GaCN2 (space group No. 194) by optB88-vdW (remark: doubtful: it includes the strain energy of another functional's geometry) => energy of formation 0.1 eV/atom
tetragonal TaRu, +1% (001) biaxial strain by DFT-PBE => lattice constant a 3.090 Å, lattice constant c 3.380 Å, density 14.51 g/cm³, mean distance to the nearest neighbour 2.762 Å, shortest distance from Ta to its first shell of neighbours 2.762 Å, longest distance from Ta to its first shell of neighbours 3.380 Å; vs measured: unstrained TaRu (L1_0, P4/mmm): density 14.83 g/cm³; unstrained TaRu (P4/mmm): a = 3.02, c = 3.37 Å (diffraction)
GaAlAsSb (space group R3m) by HSE06@PBE => computed smallest direct gap 1.040 eV
ordered GaTe0.6S0.4 (space group No. 139) by r2SCAN+D4 => computed band gap 0.0 eV
AuBr, sheet by DFT-PBE => electron affinity 5.5 eV
GaP (space group R-3m) by PBE0@PBE => computed smallest direct gap 2.512 eV; vs measured: GaP (zincblende, F-43m): smallest direct gap 2.78 eV (300 K, at zone centre)
WMn (space group No. 65) by DFT (LDA) => volume 13 Å³/atom
Ag4NBr (space group No. 215) by PET-OMat-S (machine-learned potential) => energy of formation 0.5 eV/atom
Hg3Al2S6 (space group No. 146) by DFT-r2SCAN => mean electron mass 0.22 m_e
ordered In0.25Ga0.75Se0.5S0.5 (space group No. 156), -2.25% (0001) biaxial strain by DFT (LDA) => computed smallest direct gap 1.178 eV
HfSiO4 (space group No. 65) by DFT-HSE06 => computed band gap 3.6 eV; vs measured: HfSiO4 (amorphous): band gap 6.0 eV
BaB6 (space group No. 221) by DFT-PBE => density 4.287 g/cm³, mean distance to the nearest neighbour 1.956 Å, lattice constant a 4.278 Å, mean distance from the Ba site to its 24 nearest neighbours 3.150 Å; vs measured: density 4.35 g/cm³ (cubic), a = 4.271 Å (CaB6 type, 300 K, X-ray diffraction)